Calculated properties

## Cs$_4$IrO$_4$ (space group No. 12)
DFT (r2SCAN) results
degree of spin polarisation of a current flowing in the best direction: 0.0 %
largest altermagnetic band splitting: 0.00 eV
mean altermagnetic spin-splitting energy ⟨ΔE⟩: 0.000 eV

## MnCoSi (space group No. 129)
DFT (r2SCAN) results
maximum local magnetic moment: 3.61 Bohr magnetons
saturation magnetization: 0.00 T
magnitude of the spin polarization at the Fermi level: 0.0 %
energy of the lowest non-ferromagnetic order relative to the ferromagnetic state: -75.9 meV per magnetic atom
experimental value: MnCoSi (Pnma): ordered moment 2.6 μB (for Mn, 4.2 K, neutron diffraction)

## KV(SO4)2 (space group C2/m)
r²SCAN+U results
crystallographic density D$_x$: 2.82 g cm⁻³

## BaFeSiO$_4$ (space group No. 9)
r²SCAN+U results
volume per atom: 15.2 Å^3/atom